Within MACE-MPA-0 (machine-learned potential), monoclinic ordered Ge1.5Si1.5N4 (space group #6) (+1.2% biaxial strain parallel to (100)) is found to have a cell volume per atom of 11.8 Å³ per atom.
Within rev-vdW-DF2, orthorhombic RhNb (space group #51) is found to have an electronic DOS in a window of about ±0.2 eV centered on the Fermi energy of 1.017 states/eV per atom and a ⟨v_F⟩ of 4.035 10⁵ m/s.
Within PBEsol, tetragonal V2InCuO6 (space group #123) is found to have a cell volume per atom of 10.5 Å³ per atom.
cubic Fe4N (space group #215) was studied in PBE, where its cell volume per atom equals 11.4 Å³ per atom. Measurements on it find a volume of 10.89 Å³/atom (diffraction).
Ca4CBr4 (space group I4/mmm) was studied in PBEsol, where its formation enthalpy equals -1.38 eV atom⁻¹.
Within AM05, CdCrMnO4 (space group C2/c) (remark: doubtful: it includes the strain energy of another functional's geometry) is found to have a formation enthalpy of -1.60 eV atom⁻¹.
Within PBE, trigonal ordered WS1.5Te0.5 (space group #156) (remark: doubtful: it includes the strain energy of another functional's geometry) is found to have a formation enthalpy of -0.59 eV atom⁻¹.
CSi4 (space group R3m) was studied in PBE, where its electronic DOS in a window of about ±0.2 eV centered on the Fermi energy equals 0.157 states/eV per atom.
Within PET-MAD-S 1.6 (machine-learned potential), trigonal GeBi4Te7 (space group #164) (remark: doubtful: it includes the strain energy of another functional's geometry) is found to have a formation enthalpy of -0.23 eV atom⁻¹. Experiment gives it a formation enthalpy of -191 kJ/mol.
Within LDA, Ti2CO2 (space group I-4m2) (remark: doubtful: it includes the strain energy of another functional's geometry) is found to have a formation enthalpy of -1.95 eV atom⁻¹.
cubic perovskite RuSrO3 (at 2.5 gigapascals) was studied in r2SCAN, where its magnetic moment equals 0.41 Bohr magnetons per atom. Measurements on RuSrO3 (orthorhombic perovskite, Pnma) at ambient pressure find a saturation moment per atom of 0.28 μB.
Within r2SCAN, rutile HfO2 (remark: doubtful; without LO-TO splitting) is found to have a top zone-centre optical mode of 801 cm^-1. As measured, HfO2 (P21/c) has a highest zone-centre phonon of 773 cm⁻¹ (Raman scattering).